Simulation summary

When Hf₂Co₃Si (P6₃/mmc) is calculated with r²SCAN, the unscreened Drude plasma frequency ħω_p is 3.25 eV, the smallest principal value of unscreened ħω_p is 2.51 eV, the ħω of the lowest plasmon is 19.55 eV, the plasmonic quality factor −ε_1/ε_2 at 633 nm is 0.07, the solar absorptance of an opaque sample is 40 % and the light transmittance τ_v of a 10 nm layer is 21 %.

We ran r²SCAN+rVV10 on Co(C₄H₆N₈)(N₃)₂ (P1̄) and found that its elastic constant C24 is 22.4 GPa, its elastic constant C25 is 3.0 GPa, its elastic constant C26 is 3.1 GPa, its elastic constant C34 is 23.5 GPa, its elastic constant C35 is -0.9 GPa and its elastic constant C36 is 1.6 GPa.

When RbKNpO₄ (I4mm) is calculated with r²SCAN, the convex hull distance ΔE_hull is 4 meV per atom, the cohesive energy (E_coh) is 5.19 eV per atom, the density is 5.59 g/cm^3 and the formation energy with SOC is -2.745 eV per atom.

When Y₃Ag₂Ga₃ (Cmcm) is calculated with r²SCAN, the Im ε_inter at ħω = 0.5 eV is 65, the Im ε_inter at ħω = 0.75 eV is 50, the Im ε_inter at ħω = 1 eV is 39, the Im ε_inter at ħω = 1.25 eV is 27, the Im ε_inter at ħω = 1.5 eV is 20 and the Im ε_inter at ħω = 2 eV is 13.

When CuInIBr₃ (P1) is calculated with r²SCAN+rVV10, the calculated lowest direct energy gap with spin–orbit effects is 1.41 eV.

We ran r²SCAN on Hf₃ZrNi₂ (Cmcm) and found that its mean Bader effective charge Q_B of Hf is 0.76 e, its mean Bader effective charge Q_B of Zr is 0.78 e and its mean Bader effective charge Q_B of Ni is -1.53 e.

Experiment gives MnSe2 (Pa-3) a bulk modulus of 56.1 GPa (powder, synchrotron X-ray diffraction in a diamond-anvil cell). When 1T-MnSe₂ (P3̄m1) is calculated with r²SCAN+rVV10, the bulk modulus B_0 is 39 GPa.

We ran HSE06 on Sr₂CoPN (P2₁/m) and found that its calculated energy band gap is 2.0 eV.

When MoMn₂Pt₉ (P4/mmm) is calculated with r²SCAN, the cell volume per atom is 15 Å³ per atom.

When La₁₂YAl₃ (P4/mmm) is calculated with r²SCAN, the plasma energy is 2.82 eV, the rms Fermi velocity ⟨v_F²⟩^(1/2) is 2.82 ×10⁵ m/s, the product of resistivity and mean free path is 19.2 ×10⁻¹⁶ Ω m², the ω_p,min is 2.51 eV, the maximum Drude plasma frequency is 2.96 eV and the ρλ product along the best axis is 17.5 ×10⁻¹⁶ Ω m².

We ran r²SCAN on YNi₂As₂ (I4/mmm) (remark: metallic, and in good metals electrons carry most of the heat) and found that its K/G is 2.35, its longitudinal sound velocity v_L is 5.15 km/s, its transverse wave speed c_T is 2.68 km/s, its average speed of sound is 3.00 km/s, its θ_D is 355 K and its minimum lattice thermal conductivity is 0.93 W/(m K).

We ran r²SCAN on BiInO2 (P63/mmc) and found that its shear modulus is 41.9 GPa, its modulus of elasticity is 113 GPa, its Poisson's coefficient ν is 0.35, its density is 8.81 g/cm^3, its K is 125 GPa and its A^U is 2.5.

We ran r²SCAN+rVV10 on Na₂LiHoCl₆ (R3) and found that its electron effective mass m* is 4.60 m₀.

When PdCuZn₃ (Pnma) is calculated with r²SCAN, the Pd 4d PDOS at E_F (states/eV/Pd atom) is 0.16, the Cu 3d PDOS at E_F (states/eV/Cu atom) is 0.075 and the Zn 3d PDOS at E_F (states/eV/Zn atom) is 0.006.

We ran r²SCAN+rVV10 shifted to the HSE06 gap on K₃Np₂PuTe₆ (C2/m) and found that its long-wavelength refractive index is 2.53, its clamped-ion dielectric permittivity ε(∞) is 6.40, its real refractive index (589 nm) is 2.31, its zero-frequency electronic birefringence Δn(0) is 0.371, its birefringence Δn at 589 nm is 0.186 and its photon energy at which the direct absorption coefficient reaches 1 μm⁻¹ is 1.85 eV.

When LuThPt2 (Amm2) is calculated with r²SCAN, the 5f-projected electron count per Th site in the occupied bands is 0.6, the Th 5f-band center vs. E_F (occupied states) is -2.52 eV, the 5d-projected electron count per Pt site in the occupied bands is 8.9 and the Pt 5d-band center vs. E_F (occupied states) is -3.78 eV.

When K₂SrCu₃F₁₂ (R3̄m) is calculated with r²SCAN, the Sr 4d PDOS at E_F (states/eV/Sr atom) is 0.001, the Cu 3d PDOS at E_F (states/eV/Cu atom) is 0.84 and the F 2p PDOS at E_F (states/eV/F atom) is 0.11.

We ran r²SCAN+rVV10 on MgAs2S4 (C2/m) and found that its EFG V_zz (Mg) is 1.09 ×10²¹ V/m², its electric field gradient asymmetry η at the magnesium nucleus is 0.23, its absolute value of the nuclear quadrupole coupling constant of magnesium is 5.23 MHz, its Mg NQR frequency ν_NQR (highest line) is 1.55 MHz, its EFG V_zz (As) is -18.4 ×10²¹ V/m² and its electric field gradient asymmetry η at the arsenic nucleus is 0.23.

We ran r²SCAN on PrPd2Si (Pnma) and found that its minimum palladium–silicon bond distance d_min is 2.52 angstrom and its minimum praseodymium–palladium bond distance d_min is 3.00 angstrom.

We ran r²SCAN on LaRuIrP2 (P4/nmm) and found that its Im ε_inter at ħω = 3 eV is 15 and its Im ε_inter at ħω = 5 eV is 9.5.

We ran r²SCAN+rVV10 on BaBi₂O₄ (R3̄m) (remark: elastically unstable) and found that its elastic constant C11 is 108 GPa, its elastic constant C12 is 97.7 GPa, its elastic constant C13 is 28.4 GPa, its elastic constant C33 is 59.3 GPa, its elastic constant C44 is 1.0 GPa and its elastic constant C14 is -3.1 GPa.

We ran r²SCAN on Co₃Al₉Si (P6₃/mmc) and found that its EFG V_zz (Co) is -0.98 ×10²¹ V/m², its electric field gradient asymmetry η at the cobalt nucleus is 0.70, its absolute value of the nuclear quadrupole coupling constant of cobalt is 9.94 MHz, its Co NQR frequency ν_NQR (highest line) is 2.02 MHz, its EFG V_zz (Si) is -3.44 ×10²¹ V/m² and its electric field gradient asymmetry η at the silicon nucleus is 0.00.

When CsNaAu₂ (Pnma) is calculated with r²SCAN, the mean Bader effective charge Q_B of Cs is 0.75 e, the mean Bader effective charge Q_B of Na is 0.81 e and the mean Bader effective charge Q_B of Au is -0.78 e.

When Cs₂Cu₅Se₄ (Cmcm) is calculated with r²SCAN, the average volume of cesium atoms by Bader partitioning is 35.4 Å3, the average volume of copper atoms by Bader partitioning is 13.8 Å3 and the average volume of selenium atoms by Bader partitioning is 29.4 Å3.

We ran r²SCAN on TiNi₉Ge₂ (P4/mmm) and found that its real relative permittivity (n² − k²) at 633 nm is -11 and its imaginary part of the relative permittivity at 633 nm is 28.

We ran r²SCAN on Ti5NbSb2 (P-4m2) and found that its shear modulus is 63.4 GPa, its modulus of elasticity is 163 GPa, its Poisson's coefficient ν is 0.29, its density is 6.66 g/cm^3, its K is 128 GPa and its A^U is 0.49.

When Y₃WB₇ (Cmcm) is calculated with r²SCAN, the Im ε_inter at ħω = 3 eV is 11 and the Im ε_inter at ħω = 5 eV is 9.5.

We ran r²SCAN+U on KNiOs2O8 (C2/m) and found that its 2p-projected electron count per O site in the occupied bands is 4.8 and its O 2p-band center vs. E_F (occupied states) is -4.96 eV.

When PbSbO(PO₄) (P1̄) is calculated with r²SCAN, the electron effective mass m_n* (density of states) is 0.83 m₀, the CB effective density of states at 300 K is 1.9e+19 cm⁻³, the energy of the next conduction band above the lowest one is 0.86 eV, the effective mass of holes is 1.5 m₀, the density-of-states mass m_d* for holes is 1.7 m₀ and the effective density of states at the valence band edge at 300 K is 5.5e+19 cm⁻³.

When VCrRuGa (F4̄3m) is calculated with r²SCAN + spin-orbit coupling, the net spin magnetization is 0.43 T.

When Bi2MgSnO6 (R3) is calculated with r²SCAN, the bulk modulus B_0 is 93 GPa.

We ran r²SCAN on LiPtIO₆ (P3̄1c) and found that its minimum iodine–oxygen bond distance d_min is 1.91 angstrom, its minimum platinum–oxygen bond distance d_min is 2.01 angstrom and its minimum lithium–oxygen bond distance d_min is 2.23 angstrom.